DFT results

With optB88-vdW, we obtain for Ga2AlP3 (C222_1, orthorhombic) (remark: doubtful: it includes the strain energy of another functional's geometry) an energy relative to the ordered C222 structure of -0.035 meV per atom.

With DFT-LDA, we obtain for CoNiCu2 (Cmmm) an electronic DOS in a window of about ±0.2 eV centered on the Fermi energy of 1.296 states/eV per atom, a mean Fermi velocity ⟨v_F⟩ of 2.324 10⁵ m/s, an electron spin polarization in an energy window around E_F of -66.91 % and a maximum atom-resolved spin moment of 1.565 μ_B.

Calculations on AuInB2C2 (P-3m1, trigonal) (pressurized to 3 GPa) with DFT (PBEsol) yield a volume of 11.0 Å³ per atom.

Calculations on La3CeO4 (Amm2, orthorhombic) (pressurized to 15 GPa) with r2SCAN meta-GGA yield a maximum atom-resolved spin moment of 0.866 μ_B.

Calculations on Ta2MoTiSi4 (Pmm2, orthorhombic) with LAK yield an electronic DOS in a window of about ±0.2 eV centered on the Fermi energy of 0.393 states/eV per atom.

Calculations on CdInAlO4 (R3m, rhombohedral) (lattice parameters set to MgInAlO4 values) with DFT (PBE) yield an average nearest-neighbor distance of 1.933 Å and a mean distance d_avg of the 4 nearest atoms from the Cd site of 2.097 Å.

Calculations on InBSeF4 (F-43m) with DFT (PBE) yield a volume of 14.5 Å³ per atom.

Calculations on GeAl2HfO6 (P4/mmm, tetragonal) with DFT (PBE) yield a bulk modulus K of 201 GPa.

Calculations on ordered Cs0.5Rb0.5H (P4/mmm, tetragonal) with vdW-DF-C09 yield a Debye temperature from elastic wave velocities of 202.7 K.

With rSCAN, we obtain for Rh (Fm-3m) a volume of 13.9 Å³ per atom. In the lab, Rh (Fm-3m) shows a volume of 13.75 Å³/atom (diffraction).

Calculations on HgFI (P-4m2, tetragonal) with SevenNet-l3i5+D3(BJ) (machine-learned potential) yield a volume of 28.3 Å³ per atom.

With r2SCAN meta-GGA, we obtain for Co2Ni9ZnO16 (P-4m2) a magnetization M of 0.00 μB per atom.

Calculations on Mn2FePd (P4/mmm, tetragonal) with SevenNet-l3i5 (machine-learned potential) (remark: without LO-TO splitting) yield a highest Γ-point phonon frequency of 280 cm⁻¹.

Calculations on Ga3SbAs2 (P3m1) with DFT-LDA yield a volume of 24.3 Å³ per atom.

Calculations on PtSn4 (Ccce, orthorhombic) (ε_biax = +0.5% in the (001) plane) with DFT (PBEsol) yield an electronic DOS in a window of about ±0.2 eV centered on the Fermi energy of 0.328 states/eV per atom, a strain energy of 0.283 meV per atom and a direction-averaged in-plane stress σ_ip (positive for tension) of 0.606 GPa.

Calculations on MnFe6Co (P4/mmm, tetragonal) (P4/mmm-type order, 100% pairs of dissimilar atoms) with DFT (PBE) yield a unit-cell edge length a of 5.659 Å, a c-axis length of 2.839 Å, a mass density of 8.200 g/cm3 and an average nearest-neighbor distance of 2.451 Å.